{"compound": "ordered Ti₃Ga₀.₅Al₀.₅", "space_group": "P-6m2", "method": "DFT (r2SCAN)", "permittivity at 633 nm (ε1)": 5.1, "permittivity at 633 nm (ε2)": 24}
{"compound": "BiCdSe₂Br", "space_group": "Pnma", "expt.": "volume 27.14 Å³/atom (293 K, diffraction)", "method": "r2SCAN+rVV10", "volume [Å³/atom]": 27.1}
{"compound": "Rh₃Ge₂", "space_group": "P-3m1", "method": "DFT (r2SCAN)", "mean Bader charge (Rh) [e]": -0.34, "mean Bader charge (Ge) [e]": 0.52}
{"compound": "SrVGe₃", "space_group": "P6₃/mmc", "method": "DFT (r2SCAN)", "nearest neighbours (V–Ge) [Å]": 2.56, "nearest neighbours (Sr–Ge) [Å]": 3.14}
{"compound": "Y₅PtSb₂", "space_group": "Pnma", "system": "antimony-121 Mössbauer spectra", "method": "r2SCAN+rVV10", "isomer shift against InSb (Sb) [mm/s]": 1.77, "quadrupole coupling (Sb) [mm/s]": 2.27, "field gradient Vzz (Sb) [×10²¹ V/m²]": -5.17, "field gradient's asymmetry (Sb)": 0.85}
{"compound": "Hf2ZrPd4P4", "space_group": "Pm", "method": "DFT (r2SCAN)", "elastic constant (C11) [GPa]": 196, "elastic constant (C12) [GPa]": 113, "elastic constant (C13) [GPa]": 103, "elastic constant (C22) [GPa]": 233, "elastic constant (C23) [GPa]": 120, "elastic constant (C33) [GPa]": 280}
{"compound": "ZrTiAs2", "space_group": "P-6m2", "method": "DFT (r2SCAN)", "electrons per atom (filled shells, Zr 4d)": 3.1, "band centre from the Fermi level (filled shells, Zr 4d) [eV]": -3.04, "electrons per atom (filled shells, Ti 3d)": 2.9, "band centre from the Fermi level (filled shells, Ti 3d) [eV]": -2.50, "electrons per atom (filled shells, As 4s)": 1.5, "band centre from the Fermi level (filled shells, As 4s) [eV]": -11.69}
{"compound": "K2CaSnSe4", "space_group": "I-42m", "method": "r2SCAN+rVV10", "electrons per atom (filled shells, K 3p)": 6.0, "band centre from the valence band top (filled shells, K 3p) [eV]": -13.03, "electrons per atom (filled shells, Sn 5s)": 1.2, "band centre from the valence band top (filled shells, Sn 5s) [eV]": -7.30, "electrons per atom (filled shells, Sn 5p)": 2.1, "electrons per atom (filled shells, Se 4p)": 4.9}